First-principles data

Ba₂V₄Te₃O₁₈ (space group C2/c), using the r²SCAN-relaxed structure
functional: G₀W₀@HSE06
calculated band gap: 5.0 eV

iron trigallide (space group P4₂/mnm), using the r²SCAN-relaxed structure
functional: G₀W₀@r2SCAN, plus r2SCAN's shift by spin-orbit coupling
calculated band gap: 0.7 eV

Ag₂BeGeO₄ (space group I4̄)
functional: GW (G₀W₀@r2SCAN)
calculated band gap: 2.9 eV

K2AmO3 (space group C2/m)
functional: r²SCAN
calculated band gap: 0.5 eV

tricopper nitride (space group Pm3̄m), using the r²SCAN-relaxed structure
functional: G₀W₀@r2SCAN
calculated band gap: 0.8 eV
observed: optical gap = 1.92 eV (anti-ReO3, UV-vis absorption)

KNa₂HgF₈ (space group P2/m)
functional: HSE06
calculated band gap: 2.6 eV

Gd2TiRuO7 (space group Fd-3m), random alloy
functional: HSE06
calculated band gap: 1.9 eV

CdSi₀.₃₅Sn₀.₆₅As₂ (space group I4̄2d), random-alloy phase
functional: HSE06
calculated band gap: 0.6 eV

La3Fe2O10 (space group C2/m)
functional: HSE06
calculated band gap: 0.4 eV

V₀.₁₂₅Ge₀.₈₇₅S (space group Pnma), random-alloy phase
functional: HSE06
remark: The cell didn't keep the structure that is given, since its layers have bonded to each other (one V-S contact between them has closed from 3.18 to 2.51 Å), so its values are those of a distorted form
calculated band gap: 1.6 eV

Pb₃BiV₃O₁₂ (space group Cc), using the r²SCAN-relaxed structure
functional: G₀W₀@r2SCAN
calculated band gap: 4.2 eV

enargite Cu₃AsS₄
functional: GW (G₀W₀@HSE06)
calculated band gap: 1.1 eV
observed: band gap = 1.24 eV

SrScIrO₆ (space group P312)
functional: HSE06
calculated band gap: 0.9 eV

ordered CuGa₀.₅Al₀.₅Se₂ (space group I4̄)
functional: GW (G₀W₀@r2SCAN)
calculated band gap: 1.9 eV
observed: CuGa0.5Al0.5Se2 (alloy): band gap = 2.21 eV (single crystal, 10 K, from A exciton series, wavelength-modulated reflectivity)

RbTcCl₆ (space group R3̄m)
functional: HSE06
calculated band gap: 0.6 eV

K₂BaAcF₈ (space group I4̄m2)
functional: HSE06
calculated band gap: 0.2 eV

CaMnRuO₆ (space group P312)
functional: HSE06
calculated band gap: 0.8 eV

Ba(O₂)₃ (space group C2/c)
functional: GW (G₀W₀@r2SCAN)
calculated band gap: 1.6 eV

LiTi2Br8 (space group C2/m)
functional: HSE06
calculated band gap: 0.6 eV

Ag2HgSnSe3S (space group Cm)
functional: GW (G₀W₀@HSE06)
calculated band gap: 0.9 eV

BiCu₂O₃ (space group P2₁/c)
functional: HSE06
calculated band gap: 0.1 eV

VCr2Ga (space group P42/mmc)
functional: r²SCAN
calculated band gap: 0.0 eV

SrCu2O4 (space group I41/a)
functional: GW (G₀W₀@r2SCAN)
calculated band gap: 1.8 eV

AgIn₃As₂S₂ (space group P4̄m2)
functional: GW (G₀W₀@HSE06)
calculated band gap: 1.0 eV